First-principles data

Q: What does HSE03 give for the (001) surface of Pb2SSe [P4/nmm] (12.3 Å film)?
A: The computed band-gap energy is 1.44 eV.
Experiment gives bulk PbS0.5Se0.5 (alloy, Fm-3m) a band gap of 0.33 eV (300 K).

Task: estimate the PBEsol result for the (100) surface of U2Ni2Sn [P4/mbm] (13.3 Å film).
Answer: work function Φ 3.52 eV

Task: estimate the GFN1-xTB (tight binding) result for Ge2Si3C3 [Pm].
Answer: DOS within ~0.4 eV of EF 0.196 states/eV per atom

Q: What does LDA give for a (100) slab of IrRuSi₂Sr [I-4m2, No. 119] (film thickness 12.5 Å) (remark: doubtful: it includes the strain energy of another functional's geometry)?
A: The surface energy σ is 2.04 J/m2.

Q: What does PET-OMAD-S (machine-learned potential) give for Al_Pb in PbS₂ [Pa-3, No. 205] (1 of 16 replaced)?
A: The ΔE_sub is -1.44 eV.

Task: estimate the r²SCAN result for Ga_Si (site 4 of 7) in C₇GeSi₇Sn [P3m1, No. 156] (1 of 21 replaced).
Answer: DOS within ~0.4 eV of EF 0.064 states/eV per atom

Q: What does HSE06 give for RaAg2SnSe4 [I222]?
A: The computed Eg (direct) is 1.566 eV.

Task: estimate the PET-OMAD-S (machine-learned potential) result for Ga_Zn (site 3 of 3) in Ba₂Ge₃PdZn₄ [C222, No. 21] (1 of 12 replaced).
Answer: ΔE_sub -0.38 eV

Q: What does LDA give for V_Si× in CaFe₂PSi [I4mm, No. 107] (25-atom host supercell, chemical potentials taken from the elemental phases) (remark: doubtful: it includes the strain energy of another functional's geometry)?
A: The formation energy E_f is 4.45 eV.

Task: estimate the PBEsol result for a (110) slab of AsCaCu [I4₁md, No. 109] (film thickness 4.3 Å).
Answer: surface energy σ 0.92 J/m2

Q: What does HSE06 give for O₆RaSb₂ [P-31m, No. 162]?
A: The computed band-gap energy is 4.67 eV.

Q: What does r2SCAN+SOC give for the (001) surface of Ti3W [Cmcm] (6.6 Å film)?
A: The work function Φ is 4.48 eV.